First-principles data

[LDA] SbB2P3 [Cmcm]: calculated energy band gap = 0.00 eV
[PBEsol] Li7Mg [P-6m2], +1.6% isotropic strain within the (0001) plane: near-Fermi-level density of states (DOS, window half-width ≈ 0.2 eV) = 0.494 states/eV per atom
[PBEsol] AlGaAs2 [Cm]: energy difference ΔE with respect to the Pm ordered configuration = -0.129 meV per atom
[LDA] FeNiB2 [Pmn21], +2% isotropic strain within the (001) plane: strain-induced change in total energy = 9.780 meV per atom, ⟨σ_∥⟩ (tension positive) = 10.07 GPa
[PBE] MgCdF4 [Cmmm]: lowest Γ-point phonon frequency excluding acoustic modes (imaginary reported as negative) = 63.35 1/cm
[LDA] CaPbTe2 [P4/mmm], +0.8% biaxial strain in the (001) plane: strain-induced change in total energy = 1.522 meV per atom, ⟨σ_∥⟩ (tension positive) = 0.990 GPa
[PBE] FeSn2 [Fmmm], uniaxial [001] strain of +2%: atomic volume = 19.4 Å^3/atom [experiment: unstrained FeSn2 (I4/mcm): volume 18.92 Å³/atom (295 K, diffraction)]
[PBEsol] chalcopyrite ZnSiAs2: Debye temperature from elastic constants = 364.8 K [experiment: Debye temperature 347 K (calorimetric, specific heat)]
[MACE-MPA-0 (machine-learned potential)] ZrWTi2C4 [R-3m], +3% isotropic strain within the (0001) plane: atomic volume = 11.4 Å^3/atom
[PBE] V5P4Br4 [Cm], +2% isotropic strain within the (001) plane: length of lattice vector a = 12.26 Å, b-axis lattice constant = 6.888 Å, c = 8.483 Å, crystallographic density D_x = 4.585 g/cm³, average distance from each atom to its closest neighbor = 2.403 Å, shortest center-to-vertex distance in the P coordination polyhedron = 2.265 Å
[PBE+U] Na2LiCr6O13 [C2/m]: ΔE_f = -1.98 eV atom⁻¹
[SevenNet-l3i5 (machine-learned potential)] Cd8S7Se [P3m1]: atomic volume = 26.7 Å^3/atom